formula	symmetry	system	theory	remark	result	experimental value
BaSiF6	R-3	at the lattice parameters of SrSiF6	sX-LDA	-	calculated electronic band gap 10.03 eV	-
Cd4SSeTe2	I-42m	-	PET-MAD-S 1.6 (machine-learned potential)	-	VRH shear modulus G 13.45 GPa; Hill-averaged Young's modulus 36.62 GPa; C11 54.15 GPa; C12 38.80 GPa; C13 38.83 GPa; C33 55.54 GPa	-
C6F8O4	P-1	at 1.5 GPa	rVV10	-	dilatation ΔV/V -8.642 %	-
Cd2Pb2SeTe3	Fmm2	at the lattice parameters of Cd2Hg2SeTe3	r²SCAN	doubtful: the gap is so narrow that the bands may be crossed or inverted	calculated smallest valence-to-conduction band gap at the same k-point 0.336 eV	-
COTe	R3m	ε = +2% along [11-20], all other strain components zero	HSE06+D3	doubtful	electron effective mass m* 1.17 mₑ	-
CuH	Fm-3m	-	PBEsol	-	volume per atom 7.0 Å³/atom	CuH (P63mc): volume = 8.36 Å³/atom (diffraction)
Ni2AgPb	P4/mmm	-	MACE-MPA-0 (machine-learned potential)	-	formation energy from the elements 0.23 eV atom⁻¹	-
AgInSe2	P42/m	+1% uniaxial strain along [100]	vdW-DF2	-	calculated smallest valence-to-conduction band gap at the same k-point 2.456 eV	unstrained AgInSe2 (I-42d): band gap = 1.18 eV
Cd2AuZn3	R-3m	+2% biaxial strain parallel to (0001)	vdW-DF	-	calculated electronic band gap 0.00 eV	-
La3Fe2O3P2	I4/mmm	-	r²SCAN	-	a-axis lattice constant 3.773 Å; unit-cell parameter c 21.15 Å; mass density 7.040 g/cm^3; mean distance to the closest neighbouring atom 2.218 Å	-
Cu2HgSiSSe3	Cm	-	PET-MAD-S 1.6 (machine-learned potential)	-	formation energy from the elements -0.39 eV atom⁻¹	-
Co8Ge	I4/mmm	-	PBEsol	-	formation energy from the elements -0.04 eV atom⁻¹	-